Ca2LaCP in P4mm by PET-OMAD-S (machine-learned potential) => bulk modulus 47 GPa
SbB7N8 in No. 25 by PBE+D3(BJ) => volume 10.0 Å³ per atom
SrAsFeSnO6 in R3 by PET-OMat-S (machine-learned potential) => lowest optical phonon at the zone centre (negative if imaginary) 65.43 cm⁻¹
Sc2InGaN4 in No. 10 by r2SCAN => calculated band gap 2.04 eV
TaNbVN3 in No. 187, P-6m2 order with 0% unlike pairs by PBE => energy of formation -1.12 eV per atom
alpha-Si3N4, -1% biaxial strain in the (0001) plane by HSE06 => calculated band gap 6.29 eV [experiment: unstrained Si3N4 (P31c): optical gap = 5.6 eV (powder, diffuse reflectance edge)]
TiSSe in No. 186 by PBE+D3(BJ) => energy relative to the P-6m2 order with 0% unlike pairs -15.53 meV/atom
GeBiSbTe4, nanosheet by PBE => mean in-plane Young's modulus of the sheet 76.14 N/m